Task: estimate the HSE06 result for Mg5CdS2Se4 (P1).
Answer: theoretical band gap 3.43 eV

Q: What does vdW-DF-cx give for Ba2Ag4Sn3P (P-4m2)?
A: The theoretical band gap is 0.00 eV.

Task: estimate the HSEsol result for epsilon-iron monosilicide (-1.5% biaxial strain in the (110) plane).
Answer: theoretical band gap 1.40 eV
Experiment gives unstrained FeSi (B20 cubic chiral, P213) a band gap of 0.06 eV (single crystal, electrical resistivity).

Task: estimate the HISS result for Ir4SiGe (Pmn21) (+5.4% shear strain between [100] and [001]).
Answer: theoretical band gap 0.00 eV

Q: What does HSE06 give for Ru3Ge (P63/mmc) (on the lattice of Fe3Ge)?
A: The theoretical band gap is 0.00 eV.

Q: What does PBEsol give for Sn4Cd2S3Se3 (C2/m) (at 6 GPa)?
A: The theoretical band gap is 0.00 eV.

Q: What does B1WC give for OsAsP (P2/m)?
A: The theoretical band gap is 1.40 eV.

Q: What does r2SCANh give for CuGaP2Se6 (P-31c)?
A: The theoretical band gap is 1.07 eV.

Task: estimate the HSE06 result for CoPt3Mn4 (C2/m) (remark: not the ground state).
Answer: theoretical band gap 0.00 eV

Task: estimate the LDA result for In5AsSb4 (R3m).
Answer: theoretical band gap 0.00 eV

Task: estimate the PBEsol result for Ti2Sb2TeSe (Imm2) (at 1.5 GPa).
Answer: theoretical band gap 0.00 eV

Q: What does DD-r2SCANH give for NaScS2 (R-3m)?
A: The theoretical band gap is 3.08 eV.

Task: estimate the SCAN0 result for C4H10N4O2 (P21/c) (+1.8% shear strain between [010] and [001]).
Answer: theoretical band gap 6.74 eV

Q: What does optPBE-vdW give for BaMgCu5P2 (P4/mmm)?
A: The theoretical band gap is 0.00 eV.

Task: estimate the r2SCAN-L result for TaNbCo5Ni (P4/mmm).
Answer: theoretical band gap 0.00 eV

Task: estimate the HISS result for C2N2O6S2 (C2/c) (at 1.5 GPa).
Answer: theoretical band gap 6.03 eV

Task: estimate the PBEsol+U result for Mg3Mn3Se2Te4 (P3m1).
Answer: theoretical band gap 0.80 eV

Task: estimate the optB88-vdW result for Nb6MoOs (Pmmm).
Answer: theoretical band gap 0.00 eV

Task: estimate the HISS result for WMo2Te6 (C2/m) (+1.2% biaxial strain in the (001) plane).
Answer: theoretical band gap 0.00 eV

Q: What does B1WC give for Ga3Al2P2Sb3 (I-4m2) (+3% shear strain between [110] and [001])?
A: The theoretical band gap is 0.95 eV.

Task: estimate the GW (G₀W₀@r2SCAN) result for AlGaNb2O8 (Cm) (+0.5% uniaxial strain along [001]).
Answer: theoretical band gap 5.49 eV

Task: estimate the PBEsol+DMFT result for CaRhCl6 (R-3).
Answer: theoretical band gap 0.00 eV

Task: estimate the HISS result for CrMo2C2 (R-3m).
Answer: theoretical band gap 0.00 eV

Q: What does vdW-DF3-opt2 give for HfTiFe3P2 (R3m)?
A: The theoretical band gap is 0.72 eV.